{"compound": "HfMoS4", "space_group": "Pm", "method": "r2SCAN+D3(BJ)", "volume per atom [Å³ per atom]": 19.6}
{"compound": "cubic zinc scandium oxide Zn2Sc6O", "space_group": "Fm-3m", "method": "GGA-PBEsol", "volume per atom [Å³ per atom]": 18.1}
{"compound": "trigonal ordered Cd0.5Zn0.5S0.25Te0.75", "space_group": "P3m1", "method": "PET-OMAD-S (machine-learned potential)", "volume per atom [Å³ per atom]": 28.7}
{"compound": "rhombohedral RuCo3 intermetallic", "space_group": "R-3m", "method": "r²SCAN", "volume per atom [Å³ per atom]": 11.9}
{"compound": "CoTeO", "space_group": "P4/nmm", "method": "GGA-PBEsol", "remark": "doubtful: the run may have ended in a false, metastable or unconverged electronic or spin state", "volume per atom [Å³ per atom]": 17.0}
{"compound": "As5P3", "space_group": "P3m1", "method": "HSE06+D3(BJ)", "volume per atom [Å³ per atom]": 20.7}
{"compound": "monoclinic Ge4Si3C", "space_group": "Pm", "system": "(100) plane strained biaxially by -1.2%", "method": "SG4", "volume per atom [Å³ per atom]": 18.0}
{"compound": "monoclinic barium scandium oxide Ba2Sc2O5", "space_group": "C2/m", "method": "MACE-MPA-0 (machine-learned potential)", "volume per atom [Å³ per atom]": 17.2}
{"compound": "tetragonal ordered CdS0.6Te0.4", "space_group": "I-4m2", "method": "PET-MAD-S 1.6 (machine-learned potential)", "volume per atom [Å³ per atom]": 28.9}
{"compound": "beta-yttrium pyrosilicate", "method": "r2SCAN+D3(BJ)", "volume per atom [Å³ per atom]": 12.9, "measured": "volume = 12.91 Å³/atom (100 K, diffraction)"}
{"compound": "monoclinic ordered Cs0.5Rb0.25K0.25F", "space_group": "P2/m", "method": "PBEsol+D3(BJ)", "volume per atom [Å³ per atom]": 22.4}
{"compound": "Y3CoAl3Sn2", "space_group": "P-62m", "method": "HSE12s", "volume per atom [Å³ per atom]": 21.2}